Computed values

Crystal & Space group & Method & V/N [Å3/atom] & measured \\
\hline
CsRbSnI6 & F-43m & optB88-vdW & 43.5 & - \\
hexagonal Li$_{8}$SiO$_{6}$ (octalithium silicate) & P6$_{3}$cm & PET-OMAD-S+D3(BJ) (machine-learned potential) & 8.5 & volume = 9.03 Å³/atom (diffraction) \\